| Crystal | Symmetry | Case | Theory | Volume [Å³ per atom] | expt. |
|---|---|---|---|---|---|
| Ge1 Ni3 Si2 | Pm | uniaxially strained by -1% along [001] | LDA | 11.4 | - |
| 2H delafossite GaCuO₂ | - | - | PET-OMat-S (machine-learned potential) | 11.4 | GaCuO2 (R-3m): volume = 11.32 Å³/atom (diffraction) |
| rock-salt ZrC | - | at a pressure of 5 GPa | PBEsol | 12.5 | ZrC (Fm-3m) at ambient pressure: volume = 12.98 Å³/atom (298 K, diffraction) |
| Cd2 Se2 Sn1 Te1 | P3m1 | - | PBE | 26.6 | - |
| Ba1 O1 S1 Zn1 | Cmcm | uniaxially strained by -2% along [100] | PBEsol | 18.8 | unstrained Ba1 O1 S1 Zn1 (Cmcm): volume = 19.47 Å³/atom (240 K, diffraction) |
| S1 Se1 W1 | P6̄m2 | uniaxially strained by -1.5% along [112̄0] | SevenNet-0+D3(BJ) (machine-learned potential) | 18.7 | - |
| ordered Al₀.₅Ga₀.₅P₀.₂₅As₀.₇₅ | R3m | - | PBEsol | 22.2 | - |
| Bi1 Mn2 O6 Sr1 | I4mm | uniaxially strained by -1.2% along [100] | PBEsol | 11.3 | - |